With LDA, we obtain for LiBSe2 (space group P3m1, No. 156) (+3% biaxial strain in (0001), no Poisson relaxation) an energy relative to the unstrained structure of 13.24 meV per atom and a half-trace of the in-plane stress tensor (compression negative) of 3.919 GPa.

With PBEsol, we obtain for KLaHf2S6 (space group P4/mmm, No. 123) a lowest zone-centre optic mode frequency (negative when imaginary) of -100.8 1/cm.

Calculations on TaWS2Se2 (space group P-6m2, No. 187) (-1.5% (0001) biaxial strain) with r²SCAN+D3(BJ) yield a density of states N(E) averaged over approximately E_F ± 0.2 eV of 0.412 states/eV per atom, an energy relative to the unstrained structure of 7.180 meV per atom and a half-trace of the in-plane stress tensor (compression negative) of -3.963 GPa.

With PBEsol, we obtain for RuNiGe2 (space group P21/m, No. 11) (-1.2% (001) biaxial strain) a longest center-to-vertex distance in the Ni coordination polyhedron of 2.571 Å and an ε_zz (z normal to the (001) plane) of 1.346 %.

With HSEsol, we obtain for MgHgH3F (space group Amm2) a computed electronic band gap of 0.97 eV.

With SevenNet-0 (machine-learned potential), we obtain for KIrIn (space group F-43m, No. 216) a polycrystalline shear modulus in the Voigt-Reuss-Hill approximation of 21.67 GPa, a VRH Young's modulus of 55.46 GPa, a C11 of 83.93 GPa, a C12 of 20.96 GPa, a C44 of 16.81 GPa and a Poisson's ratio from the Hill-averaged bulk and shear moduli of 0.280.

With rVV10, we obtain for Sn3PtSe8 (space group P-3m1, No. 164) an average volume per atom of 25.5 Å^3/atom.

Calculations on ordered W0.25Mo0.75S1.75Se0.25 (space group P3m1, No. 156) (uniaxial [1-100] strain of -4.5%) with GFN1-xTB (tight binding) (remark: doubtful: it relaxed to a cell whose proportions differ from the given one's by over 8%) yield an average volume per atom of 17.2 Å^3/atom.

With AM05, we obtain for Pb2HfSnO6 (space group I4mm, No. 107) (pressurized to 4 GPa) a hole effective mass m_h* harmonically averaged over directions of 0.605 m0.

With PBE, we obtain for Tl3AsSe3 (space group R3m, No. 160) a cell parameter a of 10.24 Å, a c lattice constant of 7.272 Å, a ρ of 6.977 g/cm3, a mean nearest-neighbour distance of 2.756 Å, a minimum distance from Se to its nearest neighbors of 2.430 Å and a longest center-to-vertex distance in the Se coordination polyhedron of 2.430 Å. When it is measured, a = 9.8, c = 7.08 Å and the density is 7.83 g/cm³.

With PBEsol, we obtain for In2GaPAs2 (space group P3m1, No. 156) a lowest zone-centre optic mode frequency (negative when imaginary) of 38.47 1/cm.

With LDA, we obtain for AgH4SbO4 (space group P2/m) (remark: doubtful: it includes the strain energy of another functional's geometry) an enthalpy of formation of -0.95 eV/atom.

Calculations on ordered Cd0.75Hg0.25Te (space group P3m1, No. 156) with PBE+D3 yield a computed electronic band gap of 0.20 eV. In experiments on Cd0.75Hg0.25Te (alloy, F-43m), the optical gap is 1.03 eV (film, electrodeposited, annealed at 300 C, optical absorption).

With PBEsol, we obtain for Ta2O5 (space group Pmmn, No. 59) (-0.5% (010) biaxial strain) a computed electronic band gap of 2.04 eV. Experimentally, unstrained Ta2O5 (phase not stated) has a band gap of 4.0 eV.

With revPBE, we obtain for LiCuB2C2 (space group P-3m1) a computed electronic band gap of 0.79 eV.

With PET-MAD-S 1.6 (machine-learned potential), we obtain for LaAgOS (space group P4/nmm, No. 129) (remark: without LO-TO splitting) an ω_max(Γ) of 451 1/cm.

With PBEsol, we obtain for LiFe2ZnAs2 (space group Pmma, No. 51) (+1% (001) biaxial strain) an average volume per atom of 14.1 Å^3/atom.

With PBE, we obtain for Rb2N2O3Se2S (space group Pm) (remark: doubtful) a m_e* of 1.24 m0.

Calculations on SbP2 (space group P21/m, No. 11) with PBE+D3(BJ) yield a density of states N(E) averaged over approximately E_F ± 0.2 eV of 0.381 states/eV per atom.

Calculations on Al2Cu (space group I4/mmm, No. 139) (pressurized to 6 GPa) with EAM (force field) yield a lowest zone-centre optic mode frequency (negative when imaginary) of 220.3 1/cm.

Calculations on hexagonal-diamond Ge (+1.2% (0001) biaxial strain) with PBE (remark: without LO-TO splitting) yield an ω_max(Γ) of 271 1/cm. As measured, unstrained Ge (4-layer polytype, P63/mmc) has a highest zone-centre phonon of 299 cm⁻¹ (powder, Raman).

With HSE06@PBE, we obtain for a two-dimensional (2D) nanosheet of PbSnCl4 (uniaxial strain of +4% parallel to the shortest primitive vector, no Poisson relaxation) an E_vac − E_CBM of 4.16 eV.

Calculations on ordered Zn2Sn0.5Si0.5O4 (space group I-4, No. 82) with HSE06@PBE yield a computed electronic band gap of 3.62 eV.

With PBE+D3, we obtain for CaCd2P2 (space group P-3m1, No. 164) (+2% (0001) biaxial strain) a computed lowest direct bandgap of 0.815 eV. When unstrained CaCd2P2 (P-3m1) is measured, the band gap is 1.58 eV (powder, photoluminescence).